Calculated properties

Within rSCAN, GaNiLa (P$\bar{6}$m2) is found to have a density of states within about 0.2 eV of the Fermi level of 0.747 states/eV per atom and a mean Fermi velocity of 4.325 10⁵ m/s. Within rVV10, ZrW3S7Se (P3m1) is found to have an energy of formation of -0.78 eV/atom. Within SOGGA, ZrHfS$_{4}$ (C2/c) (remark: doubtful: it includes the strain energy of another functional's geometry) is found to have an energy of formation of -1.56 eV/atom. Within DFT-PBEsol, Zn$_{2}$CdCs$_{2}$O$_{4}$ (C2/m) is found to have a static permittivity of 14.2. post-perovskite MgGeO$_{3}$ was studied in r²SCAN+D3(BJ)-ATM (remark: without LO-TO splitting), where its top optical phonon equals 760 cm-1. As measured, MgGeO3 (R-3) has a highest zone-centre phonon of 722 cm⁻¹ (powder, Raman and infrared spectroscopy). Al$_{3}$Ga$_{5}$Sb$_{4}$As$_{4}$ (Amm2) (-1.5% uniaxial deformation along [100]) was studied in PET-OMat-S (machine-learned potential), where its volume equals 26.6 Å³/atom. Within DFT (LDA), PtCuMoTa (Pmmm) is found to have an energy of formation of -0.21 eV/atom. Within rMS-RPBEl, WV$_{2}$Si$_{2}$ (P4/mbm) is found to have a calculated band gap of 0.00 eV. Within vdW-DF3-opt1, AuPSe$_{2}$ (P1) is found to have a density of states within about 0.4 eV of the Fermi level of 0.247 states/eV per atom. Within r²SCAN+rVV10, CuAuSn (P4/nmm) is found to have a density of states within about 0.2 eV of the Fermi level of 0.346 states/eV per atom. PtBi$_{2}$ (Fm$\bar{3}$m) was studied in optB88-vdW, where its density of states within about 0.2 eV of the Fermi level equals 0.384 states/eV per atom. ZnO (F-43m) (-2.4% uniaxial strain along [001]) was studied in PBEsol0 (remark: without LO-TO splitting), where its top optical phonon equals 415 cm-1. Experiment gives unstrained ZnO (P63mc) a highest zone-centre phonon of 551.7 cm⁻¹ (single crystal, 10 K, inelastic neutron scattering). InAu$_{2}$PdCo (P3m1) was studied in hybrid DFT (HSE06) (remark: not the ground state), where its calculated band gap equals 0.00 eV. Within DFT (r2SCAN), IrPS (P2$_{1}$3) is found to have a static permittivity of 15.6. Within PET-MAD-S 1.6 (machine-learned potential), CdCuAg4 (C2/m) is found to have a shear modulus (Hill average) of 23.99 GPa, a Young's modulus (Hill average) of 65.92 GPa, a Poisson's ratio (Hill average) of 0.374, a longitudinal speed of sound in a polycrystal of 3.456 km/s, a transverse speed of sound in a polycrystal of 1.550 km/s and an elastic Debye temperature of 203.1 K. Within DFT (LDA), ilmenite CdSnO3 (R-3) (+1.2% biaxial strain in the (10-10) plane) is found to have an energy relative to the unstrained cell of 2.448 meV/atom and a mean in-plane stress, positive in tension of 2.552 GPa.